First-principles data

GGA-PBE gives Be2Co3P (P-3m1) a density of 6.84 g cm⁻³, an energy relative to the most stable decomposition products of -72 meV per atom, a cohesive energy per atom of 4.83 eV per atom and an electronic density of states at the Fermi level N(E_F) of 0.42 per eV per atom.

r²SCAN gives CoGeHO4 (P2_1) (spin-unpolarized) a density of 5.90 g cm⁻³ and a cohesive energy per atom of 4.63 eV per atom.

r2SCAN+rVV10 predicts that Te2Tl2Zn (I-42d) has a ΔH_f of -0.34 eV per atom.

r2SCAN+rVV10 gives KOH·5H2O (P1) a V/N of 8.0 A^3/atom.

r2SCAN+U gives AsF3V2 (I4/mmm) a V/N of 15.6 A^3/atom.

r²SCAN predicts that GdH3Rh5 (P-6m2) has a B_0 of 174 GPa.

HSE gives H6IrLa (R-3m) a calculated VBM–CBM gap of 3.56 eV.

GGA-PBE predicts that B6LiTa2W (P-1) has a total magnetic moment per atom of 0.00 Bohr magnetons per atom.

r²SCAN gives NaFeS2 (P21/c) a V/N of 22.1 A^3/atom. When NaFeS2 (I222) is measured, the volume is 22.84 Å³/atom (diffraction).

HSE predicts that NbKrBr5 (P-1) has a calculated VBM–CBM gap of 2.57 eV.

HSE gives La2NBr3 (Ibam) a calculated VBM–CBM gap of 4.08 eV.

GGA-PBE predicts that Cd3Cs2Te4 (Ibam) has a density of 5.05 g cm⁻³ and a cohesive energy per atom of 2.22 eV per atom. As measured, Cd3Cs2Te4 (phase not stated) has a density of 5.54 g/cm³.

r2SCAN+U predicts that CrF5OTa (P1) has a ΔH_f of -3.17 eV per atom.

r2SCAN+rVV10 gives Cl5O4Rb5 (C2/m) a ΔH_f of -1.61 eV per atom.

r²SCAN predicts that AuNaSe (Cmcm) has a ΔH_f of -0.72 eV per atom.

r2SCAN+D3 predicts that OH2SCl4 (P1) has a density of 2.02 g cm⁻³.